CsIn₄Br₅ (space group I4/m, #87) by HSE06 -> computed energy gap 2.7 eV
YAgSe₂ (space group P2/m, #10) by RS-DDH -> computed minimum direct band gap 2.560 eV
Pb₂SnBr₆ (space group R3̄m, #166), at p = 2 GPa by mTASK -> computed minimum direct band gap 3.620 eV
Sr2GeAl7 (space group P-4m2) by SevenNet-0 (machine-learned potential) -> mean atomic volume 22 Å^3/atom
gallium monochloride (space group Cmcm, #63), uniaxially strained by +1.6% along [001] by optB88-vdW -> lowest ω_opt(Γ) (< 0 if imaginary) 51.79 cm^-1
KNaHgTe2 (space group I-4m2) by MS2 -> mean atomic volume 33 Å^3/atom
Sc2MnAuC (space group P4/mmm), at 4 GPa by r²SCAN (remark: not the ground state) -> lowest ω_opt(Γ) (< 0 if imaginary) 80.30 cm^-1
K₃InI₄ (space group I4/mmm, #139) by PBEsol -> mean atomic volume 42 Å^3/atom
blue gold (AuIn₂) by HISS -> density of states within about 0.2 eV of the Fermi energy 0.287 states/eV per atom, average electron speed at the Fermi level 14.21 10⁵ m/s
ordered Cs₀.₂₅Li₀.₇₅Cl (space group Cmmm, #65) by PBEsol -> ΔE_f -1.7 eV atom⁻¹
Ta₂GaB (space group R3m, #160), in the unit cell of Ta₂GaC by PET-OMAD-S (machine-learned potential) -> lowest ω_opt(Γ) (< 0 if imaginary) 116.1 cm^-1
ScAlB₂N₄ (space group Pm, #6) by PET-MAD-S 1.6 (machine-learned potential) -> ΔE_f -1.2 eV atom⁻¹
Sb2S2Se (space group R-3m), -0.75% biaxial strain in the (0001) plane by r²SCAN+rVV10 -> mean atomic volume 25 Å^3/atom
Pt₂Pd₂Mg (space group Immm, #71) by PBEsol -> computed energy gap 0.0 eV
ZrSiO4 (space group I41/amd), +1.5% biaxial strain in the (110) plane by HSE06 -> computed energy gap 6.4 eV [observed: unstrained ZrSiO4 (I41/amd): band gap = 7.1 eV (estimate from synchrotron-excited luminescence spectra)]
Ti₃WCu₂ (space group P4/mmm, #123) by PET-MAD-S 1.6 (machine-learned potential) -> mean atomic volume 15 Å^3/atom
CsHO (space group Cmc2₁, #36), -3% (001) biaxial strain by PBEsol -> lowest ω_opt(Γ) (< 0 if imaginary) 64.04 cm^-1, mean clamped-ion dielectric constant 3.167, static refractive index n(0) averaged over directions 1.780
RuIr₂ (space group P3̄m1, #164) by PBEsol -> bulk elastic modulus 377 GPa
CaAuSb (space group P6₃mc, #186), uniaxially strained by -1.2% along [11̄00] by r²SCAN -> density of states within about 0.2 eV of the Fermi energy 0.064 states/eV per atom, elastic strain energy 1.119 meV per atom, σ_uniaxial (tensile > 0) -1.195 GPa
ZrNbO4F (space group P2221) by r²SCAN -> hole effective mass (harmonic mean over directions) 1.889 m₀
Sr2RuH6 (space group Fm-3m), +3% biaxial strain in the (001) plane by PET-MAD-S 1.6+D3(BJ) (machine-learned potential) -> elastic strain energy 8.264 meV per atom, mean biaxial stress (tension positive) 3.542 GPa
MgMoRh₂ (space group P4/mmm, #123) by r²SCAN -> ΔE_f -0.3 eV atom⁻¹
bismuth selenoiodide (space group C2/m, #12) by r²SCAN+D4 -> conduction-band effective mass 0.23 m₀
PtCu₂Zn₃ (space group P4/mmm, #123), in the unit cell of PtAu₂Zn₃ by PET-MAD-S 1.6 (machine-learned potential) (remark: without LO-TO splitting) -> highest Γ-point phonon frequency 157 cm^-1